DFT results

compound  space group  system  theory  remark  result  experiment
BiRhS  P213, No. 198  -  the Bethe-Salpeter equation for an X-ray absorption spectrum (on r²SCAN's bands)  -  S K-edge XANES first-peak cross section (BSE) 0.26 Mb  -
Hg3SeS2  Imm2, No. 44  -  r²SCAN+rVV10  -  ρ 7.72 g/cm³; decomposition energy ΔE_d (compound minus competing phases) 39 meV/atom; cohesion energy 2.05 eV atom⁻¹; density of states at the Fermi level 0.00 per eV per atom  -
Ba3In2O6  I4/mmm, No. 139  -  r²SCAN, of the electrons alone, at long wavelengths  -  linear birefringence 0.065; refraction index 2.059  -
γ-TiAl  P4/mmm  -  DFT-PBEsol  -  ΔE_f -0.40 eV atom⁻¹  formation enthalpy = -72.7 kJ/mol, or -0.377 eV per atom
Co4NiCd5  P4/mmm, No. 123  -  DFT-r2SCAN  -  atomic volume 15.5 Å³ per atom  -
Ag3SbTe3  R-3, No. 148  -  r²SCAN+rVV10  -  ρ 7.24 g/cm³; decomposition energy ΔE_d (compound minus competing phases) 36 meV/atom; cohesion energy 2.89 eV atom⁻¹  -
EuCu3O4  Pm-3n  -  Boltzmann equation in r²SCAN+U  -  mode-averaged phonon linewidth normalized by frequency at 300 K in r2SCAN with a Hubbard U correction 2.8 %  -
greenockite (CdS)  -  temperature: 300  DFT-PBEsol  -  lattice thermal conductivity along the most conductive direction at 300 K from the Boltzmann transport equation with PBEsol 13.34 W/mK; directionally averaged isotopically pure lattice thermal conductivity κ_lat at 300 K from the Boltzmann transport equation with the PBEsol functional 13.10 W/mK; proportion of heat-carrying phonon scattering caused by 4-phonon interactions at 300 K (Peierls-Boltzmann equation, DFT-PBEsol) 38.1 %; MFP above which phonons contribute half of κ_L at 300 K from the Boltzmann transport equation with PBEsol 140.2 nm; PBEsol lattice thermal conductivity κ_a at T = 300 K from the Peierls–Boltzmann equation 12.18 W/mK; PBEsol phonon thermal conductivity in the b direction at 300 K from Boltzmann transport theory 12.18 W/mK  thermal conductivity = 14 W/(m K) (greenockite, in the basal plane)
NaSbI4  P2/c  (110) surface  r²SCAN+rVV10  -  surface energy γ 0.18 J/m²  -
TaNb3C4  Cmmm, No. 65  -  DFT-r2SCAN  -  atomic volume 11.2 Å³ per atom  -
β-Li3TaO4  C2/c, No. 15  -  DFT-HSE06  -  static relative permittivity 17.9  -
CrVO4-type InPO4  -  -  B3LYP  -  computed smallest valence-to-conduction band separation at the same k-point 4.78 eV; computed energy gap including spin-orbit interaction 4.53 eV; ρ 4.60 g/cm³; decomposition energy ΔE_d (compound minus competing phases) -45 meV/atom  band gap = 3.8 eV, density = 4.828 g/cm³ (orthorhombic)
MoF6  Pnma  -  r²SCAN+rVV10  -  computed smallest valence-to-conduction band separation at the same k-point 4.50 eV  -
ThNbSi3  P63/mmc, No. 194  (10-13)-oriented surface  DFT-r2SCAN  -  surface energy γ 1.62 J/m²  -
Li2AgPS4  Pmn21, No. 31  -  DFT-r2SCAN  -  ΔE_f -0.82 eV atom⁻¹  -
TaNb4Ge3  I4/mcm, No. 140  (001)-oriented surface  DFT-r2SCAN  -  surface energy γ 2.01 J/m²  -
Rh3Bi2S2  C2/m  -  DFT-r2SCAN  -  ρ 9.34 g/cm³; decomposition energy ΔE_d (compound minus competing phases) 11 meV/atom; cohesion energy 4.25 eV atom⁻¹; density of states at the Fermi level 0.30 per eV per atom  -
CsPaO3  Pm-3m, No. 221  -  HSE06, with r²SCAN's spin-orbit correction  -  computed energy gap of the photodiode's absorbing layer 4.11 eV  -
Y2NiZn  Amm2  -  DFT-r2SCAN  -  mean linear thermal expansion coefficient at 300 K within the full quasi-harmonic approximation (r2SCAN) 12.6 ×10⁻⁶ K⁻¹; r²SCAN fraction of the positive part of CTE(300 K) compensated by modes with γ_i < 0 0.00 %  -
Fe4RhGe  P4/mmm, No. 123  (001)-oriented surface  DFT-r2SCAN  -  surface energy γ 1.29 J/m²  -
YPt2B2C  I4/mmm  (112) surface  DFT-r2SCAN  -  E_vac − E_F 4.34 eV  -
Ho3ScO6  R-3  -  r²SCAN+rVV10  4f moments left out  net magnetization 0.00 μ_B/atom  -
MnRh  Pm-3m  -  DFT-r2SCAN  -  ΔE_f -0.42 eV atom⁻¹  -
Sr4In2N  I41/amd, No. 141  -  DFT-r2SCAN  -  ΔE_f -0.65 eV atom⁻¹  -